First-principles data

Task: estimate the r²SCAN result for orthorhombic BiInSb2S6 (space group Imm2).
Answer: energy of formation -0.08 eV per atom

Task: estimate the r²SCAN result for hexagonal RbLa2TlSe4 (space group P-6m2) (on the lattice of RbY2TlSe4).
Answer: lowest optical phonon at the zone centre (negative if imaginary) 39.40 cm⁻¹, mean electronic relative permittivity 6.143, long-wavelength refractive index (mean over directions) 2.478 and birefringence (extraordinary less ordinary index) -0.130

Q: What does GGA-PBEsol give for CsKPdH2 (space group R3m)?
A: The hole mass (harmonic mean over directions) is 2.825 m_e, the shear modulus (Hill average) is 4.64 GPa, the Young's modulus (Hill average) is 12.51 GPa, the elastic constant C11 is 19.81 GPa and the elastic constant C12 is 12.87 GPa.

Q: What does GGA-PBEsol give for monoclinic NaLiZnPbSe4 (space group Pc)?
A: The transverse speed of sound in a polycrystal is 1.383 km/s and the elastic Debye temperature is 153.9 K.

Task: estimate the PET-OMat-S (machine-learned potential) result for hexagonal HfPtNiGa (space group P-6m2).
Answer: bulk modulus 166 GPa

Task: estimate the GGA-PBEsol result for orthorhombic Ta3Mo5 (space group Cmmm).
Answer: resistivity at 300 K 4.4 μΩ cm

Measurements on unstrained As2Te3 (C2/m) find a volume of 28.45 Å³/atom (diffraction).
Task: estimate the rVV10 result for alpha-arsenic tritelluride (space group C2/m) (-1.5% uniaxial strain along [001]).
Answer: volume 30.2 Å³ per atom

Task: estimate the OFR2 result for WCuAl4 (space group I4/mmm).
Answer: density of states within about 0.2 eV of the Fermi level 0.146 states/eV per atom

Q: What does HSE give for rhombohedral SnGe6Si (space group R3m) (remark: doubtful)?
A: The theoretical band gap is 0.23 eV.

Task: estimate the GGA-PBEsol result for Sc5FePo6 (space group P-31m) (remark: not the ground state).
Answer: transverse speed of sound in a polycrystal 1.774 km/s and elastic Debye temperature 198.5 K

Task: estimate the SevenNet-0 (machine-learned potential) result for rhombohedral LaAlGa2O6 (space group R-3).
Answer: bulk modulus 140 GPa

Task: estimate the vdW-DF2 result for orthorhombic MgCuAl (space group Imma) (at 20 GPa).
Answer: volume 13.8 Å³ per atom

Q: What does r²SCAN give for tetragonal V2Mn3Al (space group P4/mmm) (remark: doubtful)?
A: The density is 5.894 g/cm³, the mean distance to the nearest neighbour is 2.593 Å, the lattice constant a is 3.063 Å, the lattice constant c is 8.822 Å and the mean distance from the Mn site to its 14 nearest neighbours is 2.791 Å.

Task: estimate the r²SCAN result for orthorhombic RhGeO4 (space group Cmmm).
Answer: lowest optical phonon at the zone centre (negative if imaginary) 135.2 cm⁻¹

Task: estimate the GGA-PBEsol result for orthorhombic LaAuZn2Al (space group Imm2).
Answer: volume 19.8 Å³ per atom

Q: What does GGA-PBEsol give for rhombohedral Sr2AsBr (space group R-3m) (+3.6% biaxial strain in the (0001) plane)?
A: The energy relative to the unstrained cell is 15.49 meV/atom and the mean in-plane stress, positive in tension is 2.077 GPa.